Computed values

compound	space group	case	experiment	method	remark	net magnetization [Bohr magnetons per atom]
FeCo<sub>2</sub>Si (iron cobalt silicide)	Fm-3m	-	saturation moment per atom 1.49 μB	LAK	-	1.50
MnVAsSb	P3m1	-	-	r²SCAN	-	1.11
Fe<sub>3</sub>RhN (iron rhodium nitride)	Pm-3m	+1.6% biaxial strain in the (111) plane, other dimensions held	unstrained Fe3RhN (Pm-3m): net moment 1.66 μB/atom (from the saturation magnetisation)	LDA	doubtful	1.48
Fe-Co-Mn-Ni compound Fe<sub>3</sub>CoMnNi	P4mm	on the lattice of Fe3CoPdNi	-	GGA-PBE	-	2.02
LaPdFeGe<sub>2</sub> (lanthanum palladium iron germanide)	F222	-2.4% biaxial strain in the (001) plane	-	r²SCAN	-	0.00
CoPd	R-3m	-	CoPd (Fm-3m): saturation moment per atom 1.16 μB (extrapolated to 0 K and infinite field, magnetic induction)	GGA-PBEsol	-	1.09
TiVO3	R-3	-1% biaxial strain in the (11-20) plane	-	GGA-PBE	-	0.00
NdBO<sub>3</sub>	Pnma	at 3 GPa	-	HSE06	-	0.60
VHfTaSe<sub>6</sub> (vanadium hafnium tantalum selenide)	P3m1	+3% biaxial strain in the (0001) plane	-	optB88-vdW	-	0.13
Fe<sub>2</sub>InP (iron indium phosphide)	P2<sub>1</sub>	-2.4% biaxial strain in the (100) plane	-	LAK	-	1.01
CuFeSe<sub>2</sub> (copper iron selenide)	P-42m	+3% biaxial strain in the (001) plane	-	GGA-PBEsol	-	0.00
Pr<sub>2</sub>CN<sub>2</sub>O<sub>2</sub>	P-3m1	-	-	GGA-PBEsol	-	0.57
SrTlMnO<sub>3</sub> (strontium thallium manganese oxide)	Cmce	-	-	PBE+U	-	0.67
ζ-Mn<sub>2</sub>N	-	+2.4% uniaxial strain along [001]	-	PW91	-	1.30
C14 Laves phase TiFe<sub>2</sub>	-	-4.5% biaxial strain in the (0001) plane	-	GGA-PBEsol	-	0.29
L12-ordered Fe<sub>3</sub>Pt	-	at 3 GPa	Fe3Pt (Cu3Au (L1_2) type, ordered, Pm-3m) at ambient pressure: saturation moment per atom 2.2 μB (extrapolated to 0 K, magnetization)	r²SCAN	-	2.38
Cr<sub>2</sub>OSI<sub>2</sub>	Pmm2	at 3 GPa	-	B3LYP	-	1.00
FeNi<sub>3</sub>B<sub>2</sub> (iron nickel boride)	Fmm2	-	-	LDA	not the ground state	0.25
Zr<sub>2</sub>Fe<sub>3</sub>Ge (zirconium iron germanide)	P6<sub>3</sub>/mmc	spins alternating (0001) planes	-	GGA-PBEsol	-	0.00
Cu<sub>2</sub>CdSnO<sub>4</sub> (copper cadmium tin oxide)	P-3m1	-3% uniaxial strain along [1-100]	-	GGA-PBEsol	doubtful	0.07
ScVS2Se2	P3m1	-	-	r2SCAN+rVV10	-	0.14
Li<sub>4</sub>NiF<sub>7</sub> (lithium nickel fluoride)	Pmn2<sub>1</sub>	-	-	PBE+U	-	0.00
NiCr<sub>3</sub>O<sub>7</sub> (nickel chromium oxide)	R-3	-	-	PBE+U	-	0.73
Na<sub>2</sub>Ti<sub>2</sub>Sb<sub>2</sub>O	I4/mmm	+3.6% biaxial strain in the (110) plane	-	GGA-PBE	-	0.00